Simulation summary

PET-OMAD-S (machine-learned potential) predicts that beta-MoGe2 (I4/mmm) has an average volume per atom of 14.8 Å3/atom. As measured, MoGe2 (Pnma) has a volume of 15.65 Å³/atom (diffraction).

DFT-r2SCAN predicts that Ti4Si3Ge (Cm) has a mean bond length at the Si site for 9-fold coordination of 2.587 Å and a mean bond length at the Ge site for 9-fold coordination of 2.598 Å.